Task: estimate the r2SCAN result for a Sn_In center (site 3 of 3) in AlGa2In3Sb6 (P3m1, #156) (1 in 9).
Answer: lattice constant a 4.516 Å, lattice constant c 22.03 Å, mean distance from the doped site to its 4 nearest neighbours 2.843 Å and change in volume per atom 0.732 %

Task: estimate the PBEsol result for TiSiO4 (I41md, #109).
Answer: hole mass (harmonic mean over directions) 1.539 m_e and highest zone-centre vibration of the computed cell 873.5 cm⁻¹

Q: What does MACE-MPA-0 (machine-learned potential) give for a V_Si^× center in ZrSiS (Cmme, #67) (under +1.6% of biaxial strain in the (110) plane, 24-atom cell, from the pure elements)?
A: The formation energy is 1.89 eV.

Q: What does r2SCAN give for Cu2AgPt (Pmm2, #25)?
A: The volume is 14.0 Å³ per atom.

Task: estimate the r2SCAN result for a neutral Hf vacancy in HfTi4N5 (R-3m) (40-atom cell).
Answer: mean outward shift of the defect site's first shell of neighbours 0.062 Å and largest shift of a host atom 0.088 Å

Q: What does PBE give for ZrSe (P63/mmc)?
A: The density of states within about 0.4 eV of the Fermi level is 0.418 states/eV per atom.

Q: What does LAK give for SrCaPbSnO6 (Cm)?
A: The electron effective mass is 0.41 electron masses.

Task: estimate the PBE result for the (100) surface of Ni3Fe (I4/mmm) (7.1 Å film).
Answer: theoretical band gap 0.00 eV

Q: What does PBEsol give for rutile HfO2 (P42/mnm, #136)?
A: The theoretical smallest direct gap is 3.893 eV.
Experiment gives HfO2 (phase not stated) a smallest direct gap of 5.9 eV.

Task: estimate the r²SCAN+rVV10 result for the (001) surface of rock-salt AgCl (Fm-3m) (10.9 Å film).
Answer: theoretical band gap 1.57 eV
In experiments on bulk AgCl (Fm-3m), the band gap is 3.25 eV (0 K, indirect).

Q: What does PBE+D3 give for a nanosheet of BiBr3 (P-31m, #162) (1 layer)?
A: The ionization energy is 7.32 eV.

Task: estimate the HSE06@PBE result for MoSSe (P-3m1, #164).
Answer: theoretical band gap 1.05 eV
Experiment gives MoSSe (P3m1) a band gap of 1.96 eV (film, 1 layer, 13 K, scanning tunnelling spectroscopy).

Q: What does r²SCAN+D3(BJ) give for a nanosheet of ordered GaSe0.75S0.25 (Cm, #8) (2 layers) (remark: doubtful)?
A: The ionization energy is 5.73 eV.

Q: What does WC give for a (11-20)-oriented surface of ordered Cs0.5Rb0.5F (R-3m, #166) (8.4 Å film) (remark: doubtful: it includes the strain energy of another functional's geometry)?
A: The surface energy is 0.26 J/m².

Q: What does HSE06@PBE give for Zn3Hg2MgS6 (Cm, #8)?
A: The theoretical widest gap near the Fermi level is 2.038 eV and the theoretical gap between filled and empty levels is 2.038 eV.

Q: What does PET-OMat-S (machine-learned potential) give for chalcopyrite GaLiTe2 (I-42d, #122)?
A: The formation energy is -0.64 eV per atom.